Pd2Pt2GeSi3 (Pm) by DFT (PBE) => average volume per atom 15.6 A^3/atom
Hf₂SnS₃Se₃, Te_Se (site 3 of 3) in a sheet, substituted fraction x = 1/9 by DFT (PBE) => calculated largest gap near EF 0.274 eV, calculated gap between the highest occupied and lowest unoccupied levels 0.274 eV
sodium lithium niobium oxide NaLiNb₂O₆ (No. 146) by rSCAN (remark: doubtful: it includes the strain energy of another functional's geometry) => ΔE_mix vs. R3c LiNbO₃ and R3c NaNbO₃ 16.89 meV per atom
SnSi₂Ge₃ (No. 156), (112̄0) slab, 4.1 Å slab, dangling bonds saturated with H by DFT (PBEsol) => calculated bandgap 1.95 eV
1T-hafnium(IV) sulfide by DFT (PBEsol) => CBM effective mass 0.57 m₀
nickel monosilicide, (001) slab, thickness ~11 Å, Pt replacing the outermost Ni atoms by DFT (PBEsol) => work function φ 4.64 eV
Sc₂Ge₂Se₂S₃ (No. 156) by SCAN (remark: doubtful: it includes the strain energy of another functional's geometry) => ΔE_mix vs. P3̄m1 Sc₂Ge₂Se₅ and P3̄m1 Sc₂Ge₂S₅ 14.80 meV per atom
Co2B (I4/mcm) by PW91 => density of states within about 0.4 eV of the Fermi energy 1.043 states/eV per atom, spin polarisation near the Fermi level -47.68 %, highest spin moment of any atom 0.973 μB; vs observed: ordered moment = 0.76 μB (tetragonal I4/mcm, for Co, magnetization)
W₄TeSe₇, atomically thin sheet by HSE06@PBE => calculated bandgap 1.99 eV
intermetallic Pt₂Al₃ (No. 164), Ptᵢ⁰, supercell size: 30 atoms, chemical potential limit: Al-rich by LAK (remark: doubtful: it includes the strain energy of another functional's geometry) => ΔEf 2.81 eV
Ga₂BAs₃ (No. 44), (100) slab, film 7.6 angstroms in thickness by r2SCAN meta-GGA (remark: doubtful: it includes the strain energy of another functional's geometry) => E_surf 0.69 J m⁻²
delafossite silver indium oxide (No. 166) by revPBE+D3(BJ) => average volume per atom 15.0 A^3/atom; vs observed: volume = 14.63 Å³/atom (diffraction)